Simulation summary

TiNb2N3 in C2/m, no. 12, -2.4% biaxial strain in the (001) plane | PBE | density of states N(E) averaged over approximately E_F ± 0.4 eV: 0.434 states/eV per atom | energy relative to the unstrained structure: 17.27 meV/atom | mean in-plane stress σ_∥ (positive = tensile): -11.20 GPa
Al7PAs6 in R3m, no. 160 | SevenNet-0 (machine-learned potential) | lowest ω_opt(Γ) (< 0 if imaginary): 40.93 cm-1
monoclinic HfO2 in P2_1/c, no. 14, at 2.5 GPa | HSE06@PBE | calculated smallest valence-to-conduction band gap at the same k-point: 5.983 eV; vs experiment: HfO2 (monoclinic, P21/c) at ambient pressure: smallest direct gap 5.61 eV (powder, 300 K, diffuse reflectance)
CsBaI3 in Pnma, no. 62, -1.5% uniaxial strain along [001] | r2SCAN | hole effective mass (harmonic mean over directions): 1.142 m₀ | energy relative to the unstrained structure: 0.288 meV/atom | uniaxial stress σ (positive in tension): -0.102 GPa
AuSbW2O8 in P2 | LDA | m_e*: 1.57 m₀
W6RhPt in P4/mmm, no. 123 | LAK | density of states N(E) averaged over approximately E_F ± 0.2 eV: 0.773 states/eV per atom
InGaS2 in P-6m2 | MACE-MPA-0+D3(BJ) (machine-learned potential) | elastic modulus C44: 6.53 GPa | ν (Hill average): 0.230
CuZn2ScSe4 in I-42m | PET-OMat-S (machine-learned potential) (remark: without LO-TO splitting) | top zone-centre optical mode: 272 cm-1
BaTiO3 in Amm2, no. 38, +3% uniaxial strain along [100] | GW (G₀W₀@PBE) | calculated smallest valence-to-conduction band gap at the same k-point: 4.051 eV; vs experiment: unstrained BaTiO3 (tetragonal, P4mm): smallest direct gap 3.05 eV (single crystal, 298 K, from k^2 extrapolation, optical absorption edge)
Pb3S2Se in I4/mmm, no. 139, +1.6% biaxial strain in the (001) plane | PBE | unit-cell parameter a: 4.370 Å | lattice constant c: 18.16 Å | ρ: 7.324 g/cm³ | nearest-neighbor distance averaged over all atoms: 2.992 Å | distance from selenium to the closest atom in its first coordination shell: 3.090 Å | longest Se–neighbour distance in the first coordination sphere: 3.090 Å
Mg6PAs3 in R-3m | HSE03 | calculated E_gap: 1.16 eV
Sn7C in P-43m | PET-OMat-S (machine-learned potential) | lowest ω_opt(Γ) (< 0 if imaginary): 40.72 cm-1
MgGeO3 in C2/m, +2% biaxial strain in the (001) plane | PBEsol | longest Mg–neighbour distance in the first coordination sphere: 2.201 Å | out-of-plane strain ε_⊥ for the (001) orientation: -0.779 %
Sc2In2AlN5 in R3m | PET-OMat-S+D3(BJ) (machine-learned potential) | lowest ω_opt(Γ) (< 0 if imaginary): 92.19 cm-1
PbSiGe2 in P-4m2, no. 115, P222 order | optB88-vdW | calculated E_gap: 0.00 eV
PbSe, free-standing 2D crystal, -1% biaxial strain in its plane | GFN1-xTB (tight binding) | energy relative to the unstrained structure: 2.584 meV/atom | average in-plane stress σ_2D (+ tensile, − compressive): -1.005 N/m
GeSi4C5 in I-4m2, on the lattice of SnSi4C5 | PBEsol | nearest-neighbor distance averaged over all atoms: 1.937 Å | mean distance d_avg of the 4 nearest atoms from the Ge site: 1.996 Å
Cd5ZnS6 in Cm, no. 8 | GLLB-SC | hole effective mass (harmonic mean over directions): 0.393 m₀
ZrNF in F-43m | PBEsol | unit-cell parameter a: 5.133 Å | ρ: 6.101 g/cm³ | nearest-neighbor distance averaged over all atoms: 2.223 Å
Cd4S2TeSe in P4mm | r2SCAN+rVV10 (remark: doubtful: it relaxed to a cell whose proportions differ from the given one's by over 8%) | V/N: 23.1 Å³ per atom
AlB4N4P in R3m, no. 160, -0.75% biaxial strain in the (0001) plane | GFN1-xTB (tight binding) | V/N: 8.1 Å³ per atom
In2GaAlP4 in Pmm2 | PBE | heat of formation: -0.36 eV atom⁻¹
SiGeO4 in I4_1md, no. 109, +2% uniaxial strain along [001] | PBE | calculated smallest valence-to-conduction band gap at the same k-point: 2.866 eV
In2SeS in P-6m2, no. 187, +1.5% biaxial strain in the (0001) plane | PET-OMat-S+D3(BJ) (machine-learned potential) | V/N: 28.4 Å³ per atom
Ge3TiO8 in C2/m, no. 12 | HSE06 | calculated E_gap: 3.59 eV
Cu2CoSnSe4 in Fmm2, no. 42 | LDA | calculated E_gap: 0.00 eV
MnFeNi6 in P4/mmm | MACE-MPA-0 (machine-learned potential) | V/N: 11.3 Å³ per atom
Hf3ZrN4 in C2/m, no. 12, -3% biaxial strain in the (010) plane | PBE | V/N: 11.3 Å³ per atom
Zn4GeSiO8 in P3m1 | rigid-ion Morse (force field) | V/N: 10.7 Å³ per atom
VReS2Te2 in P-6m2, no. 187, on the lattice of MoReS2Te2 | r2SCAN | calculated E_gap: 0.00 eV
ZrSi3C4 in P3m1, no. 156 | HSE03 | calculated E_gap: 1.40 eV
InAlSb2 in P-4m2, no. 115 | r2SCAN (remark: without LO-TO splitting) | top zone-centre optical mode: 312 cm-1